How well do first-principles methods describe perovskite-type RbNbO3 (Amm2)?

Volume. Calculations give 14.58 Å³/atom with GGA-PBE, 14.11 Å³/atom with PW91, 13.44 Å³/atom with GGA-PBEsol, 13.89 Å³/atom with PET-MAD-S 1.6 (machine-learned potential), 13.79 Å³/atom with r²SCAN+U, 13.95 Å³/atom with optB88-vdW, 13.52 Å³/atom with AM05, 13.54 Å³/atom with r²SCAN+rVV10, 14 Å³/atom with rev-vdW-DF2, 13.79 Å³/atom with r²SCAN, 14.46 Å³/atom with SevenNet-l3i5 (machine-learned potential), 12.93 Å³/atom with DFT-LDA, 13.85 Å³/atom with HSE and 14.38 Å³/atom with LAK. In the lab it is 13.63 Å³/atom (300 K, diffraction).

Static dielectric constant. Calculations give 36.8 with HSE. In the lab it is 76 (powder, 200 K, dielectric measurement).